LiRhS2 (P-3m1, no. 164)
functional: DFT (r2SCAN)
remark: without LO-TO splitting
maximum zone-center phonon frequency (no LO-TO splitting): 324 cm⁻¹

Pt2ZrS3Se3 (P3m1), at 2 GPa
functional: r2SCAN+D3(BJ)
remark: without LO-TO splitting
maximum zone-center phonon frequency (no LO-TO splitting): 335 cm⁻¹

Rb2MoCl4Br2 (I4/mmm)
functional: hybrid DFT (HSE06)
remark: without LO-TO splitting
maximum zone-center phonon frequency (no LO-TO splitting): 331 cm⁻¹

scandium(III) sulfide (R-3, no. 148), at 0.5 GPa
functional: r2SCAN+D3(BJ)
remark: without LO-TO splitting
maximum zone-center phonon frequency (no LO-TO splitting): 364 cm⁻¹

wurtzite InSb (P63mc), -3% biaxial strain in the (0001) plane
functional: DFT (r2SCAN)
remark: without LO-TO splitting
maximum zone-center phonon frequency (no LO-TO splitting): 187 cm⁻¹
observed: unstrained InSb (zincblende, F-43m): highest zone-centre phonon 179.6 cm⁻¹ (300 K, polarized micro-Raman)

Na2NbO3F (I4mm, no. 107)
functional: SevenNet-0 (machine-learned potential)
remark: without LO-TO splitting
maximum zone-center phonon frequency (no LO-TO splitting): 781 cm⁻¹

AuCu3Zn4 (P4/mmm, no. 123), +1.5% shear strain between [100] and [001]
functional: DFT-PBEsol
remark: without LO-TO splitting
maximum zone-center phonon frequency (no LO-TO splitting): 215 cm⁻¹

BeMg3Te3S (Cm)
functional: DFT-PBEsol
remark: without LO-TO splitting
maximum zone-center phonon frequency (no LO-TO splitting): 493 cm⁻¹

tetragonal silver indium sulfide
functional: DFT (r2SCAN)
remark: without LO-TO splitting
maximum zone-center phonon frequency (no LO-TO splitting): 324 cm⁻¹

Na3InI2Cl4 (P-1), +1% biaxial strain in the (001) plane
functional: PET-OMAD-S+D3(BJ) (machine-learned potential)
remark: without LO-TO splitting
maximum zone-center phonon frequency (no LO-TO splitting): 245 cm⁻¹

GaAlAs2 (Pmm2, no. 25)
functional: DFT-PBEsol
remark: without LO-TO splitting
maximum zone-center phonon frequency (no LO-TO splitting): 368 cm⁻¹

Sn2PtS4Se2 (C2/m, no. 12), -1% biaxial strain in the (100) plane
functional: rVV10
remark: without LO-TO splitting
maximum zone-center phonon frequency (no LO-TO splitting): 298 cm⁻¹